DFT results

According to vdW-DF2, triclinic F5N2P (P1) has a calculated energy band gap of 7.0 eV.

At the RS-DDH level, powellite (calcium molybdate) (+2% biaxial strain in the (001) plane, other dimensions held) shows a calculated energy band gap of 5.9 eV. Measurements on unstrained CaMoO4 (tetragonal scheelite, I41/a) find a band gap of 3.79 eV (powder, UV-vis diffuse reflectance).

At the hybrid DFT (HSE06) level, tetragonal CaGeHNi (P4/nmm) shows a calculated energy band gap of 0.0 eV.

According to rMS-RPBEl, B19 PtTi (Pmma) has a calculated energy band gap of 0.0 eV.

At the hybrid DFT (HSE06) level, Ga3AlSbAs3 (Pm) shows a calculated energy band gap of 0.9 eV.

At the WC level, cubic Bi2Mg6NP (Fm-3m) shows a calculated energy band gap of 0.4 eV.

At the DFT (r2SCAN) level, orthorhombic AlGa3P4 (Pmm2) shows a calculated energy band gap of 1.9 eV.

According to HISS, tetragonal Ca4S3Se (P4/mmm) (at 1 GPa) has a calculated energy band gap of 3.7 eV.

According to optB86b-vdW, orthorhombic SiV5 (Cmmm) has a calculated energy band gap of 0.0 eV.

At the DFT (PBEsol) level, Cd3HgSTe3 (P3m1) (-1% uniaxial strain along [11-20]) shows a calculated energy band gap of 0.0 eV.

According to DFT (LDA), Ta4C2PS (P-6m2) (on the lattice of V4C2PS) has a calculated energy band gap of 0.0 eV.

According to hybrid DFT (HSE06), tetragonal GaIn2N4Y (P-42m) has a calculated energy band gap of 1.7 eV.